Simulation summary

HISS+SOC gives monoclinic ScLiI₄ in P2/m a computed band gap E_g of 2.68 eV.
HSE12s gives cubic SnLiCo₂ in Fm3̄m a computed band gap E_g of 0.00 eV.
HSE06 hybrid DFT predicts that tetragonal ZnYCdCa in P4mm (on the lattice of CaMgYZn) has a computed band gap E_g of 0.00 eV.
r2SCAN meta-GGA gives Ca3Ta2O8 in C2/m (remark: doubtful: two programs disagree under PBEsol) a computed band gap E_g of 4.71 eV.
DFT (PBEsol) predicts that double perovskite NbLa₂LiO₆ (+0.5% biaxial strain in the (001) plane) has a computed band gap E_g of 3.44 eV.
sX-LDA predicts that trigonal Sn₅Ge₄Pb₃ in P3m1 has a computed band gap E_g of 0.00 eV.
r2SCAN meta-GGA predicts that hexagonal BaCsCO₃F in P6̄m2 (remark: doubtful: two programs disagree under PBEsol) has a computed band gap E_g of 4.77 eV.
rMS-RPBEl predicts that tetragonal Zn₂Cu₄La in I4/mmm has a computed band gap E_g of 0.00 eV.
AM05 predicts that tetragonal Zr₂Hf₂O in P4/mmm has a computed band gap E_g of 0.00 eV.
r²SCAN0 gives trigonal InSc₄YN₆ in P3̄m1 a computed band gap E_g of 2.32 eV.
evGW0@r²SCAN predicts that CsLiMnTe2 in I-4m2 (-1.6% biaxial strain in the (001) plane) (remark: not the ground state) has a computed band gap E_g of 3.14 eV.
GW (G₀W₀@HSE06) predicts that CsLiMgS2 in C2/m has a computed band gap E_g of 5.21 eV.
HSE06 hybrid DFT gives cubic ZnCoRuTa in F4̄3m (remark: doubtful) a computed band gap E_g of 0.24 eV.
When LiO (P63/mmc) is measured, the optical gap is 3.0 eV (powder, 295 K, UV/Vis diffuse reflectance). HSE06 hybrid DFT predicts that LiO in C2/m has a computed band gap E_g of 4.90 eV.
evGW@r²SCAN gives Ag2BrI in P42cm a computed band gap E_g of 3.92 eV.
DFT-LDA predicts that monoclinic ordered InTeBr₀.₅I₀.₅ in Cm has a computed band gap E_g of 1.04 eV.
Experiment gives Ga0.25Al0.75N (alloy, wurtzite, P63mc) a band gap of 5.25 eV (film, 300 K, deep-UV photoluminescence). PBE0-1/3 gives rhombohedral ordered Ga₀.₂₅Al₀.₇₅N in R3m (on the lattice of InAl3N4) a computed band gap E_g of 5.12 eV.
r²SCAN+D3(BJ)-ATM gives orthorhombic WRu₃O₈ in Immm a computed band gap E_g of 0.00 eV.
HSE06 hybrid DFT predicts that monoclinic ordered Si₀.₅Ge₂.₅N₄ in Cc has a computed band gap E_g of 4.34 eV.
r2SCAN meta-GGA predicts that LiGaSTe in I212121 has a computed band gap E_g of 2.60 eV.
Experimentally, unstrained InSe (γ, R3m) has a band gap of 1.26 eV (single crystal, 300 K, direct). r²SCAN+D3(BJ) predicts that rhombohedral InSe (-3% biaxial strain in the (0001) plane) has a computed band gap E_g of 1.41 eV.
HSE06 hybrid DFT gives cubic Al₃Ca in Fm3̄m (on the lattice of CaMg3) a computed band gap E_g of 0.00 eV.
vdW-DF-cx gives orthorhombic ordered Ge₀.₇₅Sn₀.₂₅O₂ in Pmmm a computed band gap E_g of 1.32 eV.
MS2 predicts that cubic YBa₂AsO₆ in Fm3̄m (on the lattice of Ba2ScAsO6) has a computed band gap E_g of 4.65 eV.